Calculated properties

We ran r2SCAN+D4 on Be2Te5Zn3 (space group R3m, #160) and found that its direction-averaged hole mass mh (harmonic mean) is 0.289 m_e.

We ran rVV10 on MnI2 (space group C2/m) (on the lattice of MnAt2) and found that its direction-averaged hole mass mh (harmonic mean) is 0.737 m_e and its largest atomic spin magnetic moment is 4.523 μ_B. As measured, unstrained MnI2 (trigonal, P-3m1) has an ordered moment of 4.6 μB (for Mn, 1.3 K).

When F4Tl2Zn (space group I4/mmm, #139) is calculated with r²SCAN, the direction-averaged hole mass mh (harmonic mean) is 1.651 m_e and the median of the optical transition energies is 7.785 eV.

When tetragonal Br3CsPb (-3% strain applied along the [001] axis) is calculated with TASK, the direction-averaged hole mass mh (harmonic mean) is 0.246 m_e. In experiments on unstrained Br3CsPb (Pnma), the hole mass is 0.24 m_e (single crystal, angle-resolved photoelectron spectroscopy).

When InO6ScY2 (space group R-3, #148) is calculated with r²SCAN (remark: doubtful), the direction-averaged hole mass mh (harmonic mean) is 1.443 m_e.

We ran mBJ on Al2O6SrTi (space group R32, #155) (in the SrAl2ZrO6 lattice) and found that its direction-averaged hole mass mh (harmonic mean) is 1.597 m_e.

When MgBeMn2Te4 (space group Cm) (+4.5% uniaxial strain along [010]) is calculated with PBEsol, the direction-averaged hole mass mh (harmonic mean) is 1.129 m_e, the largest atomic spin magnetic moment is 4.135 μ_B, the E(ε) − E(0) is 6.560 meV per atom and the applied uniaxial stress (σ > 0 for tension) is 1.641 GPa.

When Ca2BiNbO6 (space group C2/m) is calculated with SCAN, the direction-averaged hole mass mh (harmonic mean) is 0.514 m_e.

We ran r²SCAN on Ca2Se4Si (space group P2_1/m, #11) and found that its direction-averaged hole mass mh (harmonic mean) is 0.575 m_e.

When C8H8N2O2 (space group C2/c, #15) is calculated with HSE06+D3(BJ) (remark: doubtful), the direction-averaged hole mass mh (harmonic mean) is 4.043 m_e.

We ran GLLB-SC on Br4Na2Zn (space group Cmmm, #65) (remark: doubtful) and found that its direction-averaged hole mass mh (harmonic mean) is 1.398 m_e.

When Ag2As2AuK3 (space group C2/m, #12) (+2.4% (001) biaxial strain) is calculated with PBEsol, the direction-averaged hole mass mh (harmonic mean) is 0.522 m_e, the E(ε) − E(0) is 4.005 meV per atom and the average in-plane stress (tensile positive) is 0.963 GPa.

We ran r2SCAN+D3(BJ) on O11Sc2Si4 (space group P-1, #2) (-0.8% strain applied along the [100] axis) (remark: doubtful) and found that its direction-averaged hole mass mh (harmonic mean) is 5.594 m_e.

When BaFeLaO6Sn (space group Pc, #7) is calculated with PBEsol (remark: not the ground state; doubtful), the direction-averaged hole mass mh (harmonic mean) is 1.441 m_e.

When AsS (space group C2/c, #15) is calculated with rev-vdW-DF2, the direction-averaged hole mass mh (harmonic mean) is 0.688 m_e.

When C6H16Al2Cl4N2 (space group P-1) (at 0.5 GPa) is calculated with rVV10, the direction-averaged hole mass mh (harmonic mean) is 2.605 m_e.

We ran N12 on AuRhS2 (space group P63/mmc) and found that its direction-averaged hole mass mh (harmonic mean) is 0.939 m_e, its Voigt–Reuss–Hill shear modulus is 35.11 GPa, its modulus of elasticity (Hill average) is 95.69 GPa, its elastic stiffness constant C11 is 148.5 GPa and its elastic stiffness constant C12 is 65.08 GPa.

When KLiO4W (space group I-4, #82) is calculated with HSE06 (remark: doubtful), the direction-averaged hole mass mh (harmonic mean) is 5.626 m_e.

We ran SCAN+rVV10 on As5B6Sb (space group Cm, #8) (+2% (001) biaxial strain) and found that its direction-averaged hole mass mh (harmonic mean) is 0.228 m_e.

When BaClI (space group C2/m, #12) is calculated with rev-vdW-DF2, the direction-averaged hole mass mh (harmonic mean) is 1.621 m_e.

When Cs2O2Sn (space group P-1, #2) is calculated with r²SCAN, the direction-averaged hole mass mh (harmonic mean) is 1.428 m_e.

We ran SG4 on AgMgO2PS2 (space group C2, #5) (remark: doubtful) and found that its direction-averaged hole mass mh (harmonic mean) is 1.764 m_e.

We ran r²SCAN on Zn3S2Se (space group P-4m2) and found that its direction-averaged hole mass mh (harmonic mean) is 0.424 m_e.

When C4H8N10O8 (space group P-1, #2) (+1.5% (001) biaxial strain) is calculated with rVV10 (remark: doubtful), the direction-averaged hole mass mh (harmonic mean) is 5.029 m_e.